Ti3Ni8Zn5 (Pm-3m) / DFT (PBEsol) / net moment: 0.00 μB per atom
YScTe₃ (P2/c) / r2SCAN+rVV10 / energy of formation: -1.55 eV per atom
BaTiN₂ (P4/nmm) / HSE06 hybrid DFT / calculated band gap: 1.74 eV
zinc tin arsenide (ZnSnAs₂) (R3m) / r2SCAN+rVV10 / volume: 24.9 Å³ per atom [experiment: ZnSnAs2 (I-42d): volume = 25.04 Å³/atom (diffraction)]
Cs₂Ba₃Bi₄ (Pnma), (101) face / r2SCAN+rVV10 / surface energy: 0.46 J/m²
magnesium metavanadate (MgV₂O₆) (C2/m) / HSE06 hybrid DFT / calculated band gap: 4.04 eV
BaB₃C₂N (Pmma) / the RPA on formation and cohesion (on r2SCAN's orbitals) / cohesive energy by the RPA: 5.81 eV per atom / formation energy by the RPA: -0.45 eV per atom
InCrBr₇ (P1̄) / r2SCAN+U+rVV10 / net moment: 0.00 μB per atom
CoSi₂P₄ (C2) / r2SCAN meta-GGA / density: 3.35 g/cm³ / energy above competing phases: 201 meV/atom / cohesive energy: 4.10 eV/atom / states at Fermi level: 0.02 per eV per atom
CaNiPd₄ (P6̄m2) / r2SCAN meta-GGA / shear modulus: 48 GPa / Young's modulus: 128 GPa
Cu₂BeGeSe₄ (I4̄) / r2SCAN+rVV10 / density: 5.45 g/cm³ / energy above competing phases: 7 meV/atom / cohesive energy: 3.83 eV/atom
Sr₂RuIO₆ (P1̄) / r2SCAN+rVV10 / largest atomic moment: 1.35 μB / magnetisation: 0.00 T / size of the spin polarisation at Fermi level: 0.00 % / lead of parallel spins over the best other order: -105 meV per magnetic atom
Bi₂SnTe₅ (C2/m) / r2SCAN+rVV10 / volume: 33.9 Å³ per atom
TaCo₄Ge₄ (P2₁) / r2SCAN meta-GGA / largest atomic moment: 1.57 μB / magnetisation: 0.00 T / size of the spin polarisation at Fermi level: 0.00 % / lead of parallel spins over the best other order: -25 meV per magnetic atom
YFeGeH (P4/nmm) / r2SCAN meta-GGA / bulk modulus: 94 GPa
CsFeMoO₅ (P3₁21) / r2SCAN meta-GGA / volume: 21.2 Å³ per atom